Cs2AgYF6 [Fm-3m]
functional: GGA-PBEsol
conduction-band effective mass: 0.48 m0

ordered Sn0.5Si0.5O2 [C2]
functional: GGA-PBE
conduction-band effective mass: 0.66 m0

MgMoO4 [I41/amd]
functional: GGA-PBEsol
directional harmonic mean hole mass ⟨1/m_h*⟩⁻¹: 3.774 m0

Ga-II [I-43d]
functional: PBE+D4
calculated E_gap: 0.0 eV
measured: Ga (Cmce): band gap 0 eV (a metal, no gap)

ordered Mg0.5Zn0.5Cl2 [C2/m], under biaxial strain of -0.8% in the (100) plane
functional: HSE06@PBE
calculated lowest direct bandgap: 6.035 eV

TaHf2C3 [P-3m1]
functional: GGA-PBEsol
calculated E_gap: 0.0 eV

CuAu-ordered CuInSe2, under biaxial strain of -2% in the (001) plane
functional: r²SCAN
remark: doubtful: the gap is so narrow that the bands may be crossed or inverted
calculated E_gap: 0.0 eV
measured: unstrained CuInSe2 (tetragonal, I-42d): band gap 1.01 eV (direct)

TiTaSi2 [R-3m]
functional: LAK
enthalpy of formation: -0.2 eV atom⁻¹

TaNb [Pm-3m]
functional: GGA-PBEsol
near-Fermi-level density of states (DOS, window half-width ≈ 0.2 eV): 1.497 states/eV per atom
average v_F: 5.279 10⁵ m/s

GaIn2AsSb2 [P3m1]
functional: MACE-MPA-0 (machine-learned potential)
remark: without LO-TO splitting
highest Γ-point phonon frequency: 200 cm^-1

Cu2AlSb [Pmn21], +1.5% uniaxial strain along [001]
functional: GGA-PBE
unit-cell parameter a: 4.082 Å
b-axis length: 6.512 Å
cell length c: 5.115 Å
mass per unit volume: 6.739 g/cm^3
mean nearest-neighbour distance: 2.570 Å
shortest Al–X distance (X in the first shell): 2.523 Å

21R-SiC, [0001] axis strained by +1.5%, remaining dimensions unchanged
functional: GFN1-xTB (tight binding)
directional harmonic mean hole mass ⟨1/m_h*⟩⁻¹: 1.041 m0
measured: unstrained SiC (6H, P63mc): hole mass 1 m_e (single overall value)

W2MoO9 [Cmmm], external pressure of 5 GPa
functional: GGA-PBE
unit-cell parameter a: 7.385 Å
b-axis length: 12.76 Å
cell length c: 3.800 Å
mass per unit volume: 5.636 g/cm^3
mean nearest-neighbour distance: 1.900 Å

WNbAl6 [C2/m]
functional: PET-OMat-S (machine-learned potential)
remark: without LO-TO splitting
highest Γ-point phonon frequency: 367 cm^-1

AlB7N8 [Amm2]
functional: PBE0@PBE
calculated lowest direct bandgap: 5.186 eV

CoNiGeSi [P21/m], +1% biaxial strain in the (010) plane
functional: GGA-PBEsol
unit-cell parameter a: 5.294 Å
b-axis length: 3.153 Å
cell length c: 5.893 Å
mass per unit volume: 7.373 g/cm^3
mean nearest-neighbour distance: 2.283 Å
shortest Ni–X distance (X in the first shell): 2.289 Å

B2 LaMg
functional: r²SCAN
volume: 31 Å^3/atom
measured: volume 31.05 Å³/atom (diffraction)

ZrPtS4 [C2/m], -0.8% strain applied along the [001] axis
functional: rVV10
softest optical mode frequency at q = 0 (negative if unstable): -110.5 cm^-1

SnSi11 [R3]
functional: optB88-vdW
conduction-band effective mass: 0.28 m0

C11b WSi2
functional: LAK
near-Fermi-level density of states (DOS, window half-width ≈ 0.2 eV): 0.063 states/eV per atom

PbTaCSn [P3m1]
functional: PET-OMat-S (machine-learned potential)
volume: 22 Å^3/atom

Sr3Mn2O8 [R-3m]
functional: r²SCAN
mass per unit volume: 4.645 g/cm^3
mean nearest-neighbour distance: 1.871 Å
unit-cell parameter a: 5.528 Å
cell length c: 20.29 Å
average distance from the Sr site to its first coordination shell: 2.696 Å

GaAl2B3N6 [P3m1]
functional: GGA-PBEsol
aggregate shear-wave velocity V_S: 5.909 km s⁻¹
θ_D from elastic constants: 966.1 K

MnS2 [Fd-3m]
functional: MACE-MPA-0 (machine-learned potential)
enthalpy of formation: -0.6 eV atom⁻¹
measured: MnS2 (Pa-3): formation enthalpy -223.9 kJ/mol, or -0.7735 eV/atom (298 K)

wurtzite AlP
functional: SCAN
volume: 20 Å^3/atom

Re2SSe2Te [P3m1]
functional: MS2
magnetic moment: 0.1 μB/atom

Fe3Co2Mn [P-3m1], -1% biaxial strain in the (10-10) plane
functional: PET-OMat-S (machine-learned potential)
volume: 11 Å^3/atom

MgPb4S3Se2 [Cm]
functional: GGA-PBE
unit-cell parameter a: 13.97 Å
b-axis length: 4.195 Å
cell length c: 10.45 Å
mass per unit volume: 6.908 g/cm^3
mean nearest-neighbour distance: 2.819 Å
conventional unit cell angle β: 119.6 deg

BVC2 [P63mc]
functional: r2SCAN+rVV10
volume: 9 Å^3/atom

KLaNBr [R3m]
functional: GGA-PBEsol
remark: without LO-TO splitting
highest Γ-point phonon frequency: 370 cm^-1

AlAs [P63/mmc]
functional: GGA-PBE
volume: 23 Å^3/atom
measured: AlAs (F-43m): volume 22.67 Å³/atom (diffraction)

Mn2FePtNi4 [Pmm2], (010) in-plane biaxial strain of +3%, no out-of-plane cell relaxation
functional: MACE-MPA-0 (machine-learned potential)
energy difference ΔE with respect to the unstrained lattice: 25.31 meV per atom
mean in-plane normal stress in the tension-positive convention: 10.07 GPa